Calculated properties

[PBE] Mg2CdZnO4 in Imm2: energy of formation = -1.86 eV/atom
[SevenNet-l3i5 (machine-learned potential)] Hf₃Nb₃Al₂C₄ in P3m1: energy of formation = -0.71 eV/atom
[PET-MAD-S 1.6 (machine-learned potential)] cesium chloride in P6₃/mmc: volume = 52.4 Å³/atom; vs measured: CsCl (Pm-3m): volume = 34.84 Å³/atom (diffraction)
[PBEsol] TlPbBr₃ in Pm-3m (remark: doubtful): mean electron mass = 0.19 m_e